Computed values

With DFT (PBEsol), we obtain for Al2SbAs in P4/mmm (+1.2% uniaxial strain along [110]) a calculated band gap of 0.0 eV.
Calculations on SnInAu in P4/nmm with r²SCAN+SOC yield a density of states within about 0.2 eV of the Fermi level of 0.333 states/eV per atom.
Calculations on CsRbCaH4 in I4mm (+1.5% shear strain between [100] and [001]) with HSE06 hybrid DFT yield a calculated smallest direct gap of 4.192 eV.
With HSE06 hybrid DFT, we obtain for Zn3Rh3Ir3V2Ta in Imm2 an energy of formation of -0.7 eV/atom.
With PET-OMAD-S (machine-learned potential), we obtain for Ca2Rh2Mg in Immm a bulk modulus of 67 GPa.
With PET-OMat-S (machine-learned potential), we obtain for L12 Pd3Cr in Pm-3m (-1.5% strain applied along the [001] axis) a volume of 15 Å³/atom.
With DFT (PBEsol), we obtain for Sc2SbAsO6 in R3m an elastic Debye temperature of 370.6 K.
With HISS, we obtain for chalcopyrite SnMgAs2 in I-42d a calculated smallest direct gap of 1.686 eV.
Calculations on InAg3Ca2 in Cm with HSE12s yield a volume of 25 Å³/atom.
Calculations on GaBP2 in P3m1 with PET-OMAD-S+D3(BJ) (machine-learned potential) yield a lowest optical phonon at the zone centre (negative if imaginary) of 57.37 cm⁻¹.
Calculations on ScIn2YN4 in Pm with r2SCAN meta-GGA yield a lowest optical phonon at the zone centre (negative if imaginary) of 87.66 cm⁻¹.
Calculations on Ga4PAsSb2 in Amm2 with HSE03 yield a hole mass (harmonic mean over directions) of 0.102 m_e.
With HSE06 hybrid DFT, we obtain for NbHfCSb in P6_3mc a density of states within about 0.2 eV of the Fermi level of 0.220 states/eV per atom.
Calculations on ordered Hf0.25Ti0.75Ir in Imm2 with r2SCAN meta-GGA yield a density of 14.61 g/cm³, a mean distance to the nearest neighbour of 2.671 Å, a lattice constant a of 5.920 Å, a lattice constant b of 6.939 Å, a lattice constant c of 6.038 Å and a mean distance from Ti to its 14 nearest neighbours of 2.917 Å.
With HSE06 hybrid DFT, we obtain for PdNiTcSe6 in P312 a net moment of 0.3 μB/atom.
When In0.5Ga0.5As (alloy, F-43m) is measured, the thermal conductivity is 0.05 W/(cm K) (polycrystal, lattice part, minimum of the alloy series). With PET-OMAD-S (machine-learned potential), we obtain for ordered In0.5Ga0.5As in R3m a mean lattice thermal conductivity at 300 K of 11.41 W/(m K), a lattice thermal conductivity across the c axis at 300 K of 12.61 W/(m K) and a mean lattice thermal conductivity at 300 K with a single isotope of each element of 11.47 W/(m K).
With DFT-LDA, we obtain for LiCsGeF6 in P312 (remark: doubtful: it includes the strain energy of another functional's geometry) an energy of formation of -2.9 eV/atom.
Experimentally, AlCuSe2 (I-42d) has a static permittivity of 8.28 (in the basal plane, polarised infrared reflectivity). With r²SCAN+D3(BJ)-ATM, we obtain for AlCuSe2 in P6_3/mmc a static permittivity of 10.
Calculations on Bi2Ba2O2S3 in C2/m ((100)-plane biaxial strain: -0.75%) with CHGNet 0.3.0 (machine-learned potential) yield a volume of 25 Å³/atom.
With DFT (PBEsol), we obtain for Sn2Al3CoY3 in P-62m (remark: without LO-TO splitting) a top optical phonon of 341 cm-1.
Calculations on AlGaScN3 in I4mm with DFT (PBEsol) yield an elastic Debye temperature of 842.6 K.
Calculations on Ta2NiIrPt2Zn2 in C222 with HSE06 hybrid DFT yield a longitudinal speed of sound in a polycrystal of 4.542 km/s, a transverse speed of sound in a polycrystal of 2.126 km/s and an elastic Debye temperature of 291.2 K.
Calculations on Sn2InNi3 in P6/mmm ((0001)-plane biaxial strain: -3%) with SG4 yield a density of states within about 0.2 eV of the Fermi level of 0.384 states/eV per atom, an energy relative to the unstrained cell of 28.61 meV/atom and a mean in-plane stress, positive in tension of -9.576 GPa.
With SevenNet-0 (machine-learned potential), we obtain for CuSrLiCl3F3 in P1 (remark: not the ground state) an elastic Debye temperature of 230.2 K.